Calculated properties

| formula | symmetry | case | functional | result | measured |
|---|---|---|---|---|---|
| alpha-quartz GeO2 | No. 154 | -1.5% uniaxial strain along [1-100] | PBEsol | cell volume per atom 13.5 Å³ per atom | unstrained GeO2 (P3121): volume 13.54 Å³/atom (298 K, diffraction) |
| ordered Cd0.5Zn0.5Te | No. 156 | +1.5% biaxial strain in the (0001) plane, other dimensions held | CHGNet 0.3.0 (machine-learned potential) | lowest zone-center optical phonon frequency (negative if imaginary) 14.91 1/cm | - |